Within r2SCAN, monoclinic Zr4Li (space group C2/m) is found to have a volume of 21.6 Å³/atom. Within PBEsol, SrZn5Bi4 (space group P-3m1) is found to have a volume of 26.1 Å³/atom. Within MACE-MPA-0 (machine-learned potential), MnCo3Al2Ga2 (space group P4/mmm) (P4/mmm order with 25% unlike pairs) is found to have a volume of 12.2 Å³/atom. monoclinic In5AlGa2PAs7 (space group Pm) ((100) plane strained biaxially by -1.5%) was studied in PBEsol, where its volume equals 25.2 Å³/atom. Ba3Be3As2PH3 (space group R3) (+0.8% biaxial strain in the (10-10) plane) was studied in r2SCAN, where its volume equals 18.4 Å³/atom. Within PBEsol, Pb3SnS4 (space group P4/mmm) (Pm-3m order) is found to have a volume of 25.2 Å³/atom. CuAuBiSn2 (space group P3m1) was studied in HSE06, where its volume equals 23.6 Å³/atom. Measurements on C5H6N2O5 (P-1) at ambient pressure find a volume of 9.51 Å³/atom (298 K, diffraction). C5H6N2O5 (space group P-1) (at 4 GPa) was studied in r2SCAN+D3(BJ), where its volume equals 7.5 Å³/atom. monoclinic MgV2O2F8 (space group C2/m) (1 GPa) was studied in HSE06+D3, where its volume equals 13.7 Å³/atom. Experimentally, unstrained BaSi2 (P-3m1) has a volume of 25.20 Å³/atom (diffraction). BaSi2 (space group P4332) (+2.4% biaxial strain in the (001) plane) was studied in PET-OMat-S (machine-learned potential), where its volume equals 26.5 Å³/atom. Within WC, cubic TaGe (space group F-43m) is found to have a volume of 24.3 Å³/atom. tetragonal FeNi4Zn3 (space group P4/mmm) ((001) plane strained biaxially by +1%) was studied in SevenNet-l3i5 (machine-learned potential), where its volume equals 12.0 Å³/atom. Within r2SCAN, monoclinic Fe3Ni7 (space group C2/m) ((001) plane strained biaxially by +3%) is found to have a volume of 11.4 Å³/atom. Within r2SCAN, tetragonal SmMn2Ga2 (space group I4/mmm) (remark: not the ground state) is found to have a volume of 20.2 Å³/atom. When TiCo3 (Pm-3m) is measured, the volume is 11.80 Å³/atom (diffraction). Within r2SCAN, tetragonal TiCo3 (space group I4/mmm) (remark: doubtful) is found to have a volume of 11.8 Å³/atom. tetragonal SnPtS4 (space group P-4m2) was studied in PET-OMat-S (machine-learned potential), where its volume equals 22.8 Å³/atom. Experimentally, C3H5N9 (P-1) at ambient pressure has a volume of 9.92 Å³/atom (150 K, diffraction). Within PET-OMAD-S+D3(BJ) (machine-learned potential), triclinic C3H5N9 (space group P-1) (3 GPa) is found to have a volume of 8.2 Å³/atom. rhombohedral IrRu6 (space group R-3m) was studied in PBEsol, where its volume equals 13.5 Å³/atom. Y2TiHf3Ir6 (space group Immm) was studied in HSE06, where its volume equals 17.6 Å³/atom. orthorhombic Na2CuSbS4 (space group Amm2) was studied in MACE-MPA-0 (machine-learned potential) (remark: doubtful: it relaxed to a cell whose proportions differ from the given one's by over 8%), where its volume equals 25.6 Å³/atom. Within MACE-MPA-0 (machine-learned potential), monoclinic CrTi2NbN4 (space group C2/m) is found to have a volume of 9.6 Å³/atom. Within r2SCAN+SOC, Hf2V2C3N (space group R-3m) is found to have a volume of 10.5 Å³/atom. In the lab, AlN (P63mc) at ambient pressure shows a volume of 10.43 Å³/atom (diffraction). cubic aluminum nitride (space group F-43m) (6 GPa) was studied in SCAN+rVV10, where its volume equals 10.1 Å³/atom. trigonal Ti3S3Se2Te (space group P3m1) was studied in rev-vdW-DF2, where its volume equals 21.2 Å³/atom.